Simulation summary

cadmium telluride in R3m, No. 160 by vdW-DF-cx → cell volume per atom 34.6 Å3/atom [measured: CdTe (F-43m): volume 34.01 Å³/atom (diffraction)]